compound; symmetry; case; experimental value; functional; remark; result
WMoSe4; Pmma; sheet, 1 layer; bulk WMoSe4 (alloy, P63/mmc): smallest direct gap = 1.56 eV (optical absorption at room temperature); HSE06@PBE; -; calculated direct band gap 2.019 eV
Ga2SeS; Pmn21; -; -; LAK; -; calculated band-gap energy 2.1 eV
Cs3LaLu2S6; C2/m; -; -; DFT (PBEsol); -; bulk modulus B0 45 GPa
orthorhombic ZrRuP (0 1 0); -; film 3.9 angstroms in thickness; -; vdW-DF-C09; doubtful: it includes the strain energy of another functional's geometry; surface energy 2.7 J m⁻²
ZrAsBr; P3m1; -; -; PBE+D3(BJ); -; "cell length a 3.769 angstrom; cell parameter along the c axis 6.195 angstrom; ρ 5.362 g/cc; average nearest-neighbor distance ⟨dNN⟩ 2.686 angstrom; mean layer spacing 6.195 angstrom"
CdGa4As4S (11-20); R3m; film 8.0 angstroms in thickness; -; r2SCAN meta-GGA; -; "average nearest-neighbor distance ⟨dNN⟩ 2.409 angstrom; film thickness (nucleus to nucleus) 6.547 angstrom; minimum distance between any two atoms 2.236 angstrom"
Ru4IrCu3Al6; Amm2; Sn(Al) (site 2 of 6), x_Sn = 8.33%; -; DFT (PBEsol); -; average DOS within approximately ±0.4 eV of the Fermi level 0.500 states/eV per atom
Ta3Ge4Si2 (0 0 1); C222; film 6.7 angstroms in thickness; -; DFT (PBE); -; E_vac − EF 4.0 eV
HfS2; P63mc; -; -; PET-OMAD-S+D3(BJ) (machine-learned potential); -; V/N 21 Å^3/atom
Bi5SbTe9; Cm; -; -; PBE0@PBE; -; calculated band-gap energy 1.2 eV
FeB-type TiSi; Pnma; Ge(Si), 1 out of 16; -; r2SCAN meta-GGA; doubtful: it includes the strain energy of another functional's geometry; substitution energy E_sub 0.4 eV
TiNbO4; I-4m2; -; -; WC; -; magnetization M 0.1 Bohr magnetons per atom
face-centered cubic Co (1 1 1); -; film 8.1 angstroms in thickness; bulk Co (A1, Fm-3m): band gap = 0 eV (metallic, no gap); WC; -; calculated band-gap energy 0.0 eV
GaAl2B3As6; Cm; -; -; PET-OMat-S (machine-learned potential); -; E_form 0.0 eV atom⁻¹
ordered Hf0.5Ti0.5O2 (1 0 0); I-4m2; film 3.9 angstroms in thickness; Hf0.5Ti0.5O2 (orthorhombic, Pbcn): optical gap = 3.42 eV (film, annealed, indirect allowed transition, XPS Hf:Ti 0.38:0.62, optical absorption); HSEsol; -; calculated band-gap energy 5.3 eV
B1 ZrN; -; C(N), 1 out of 16; -; r2SCAN+rVV10; -; average DOS within approximately ±0.4 eV of the Fermi level 0.307 states/eV per atom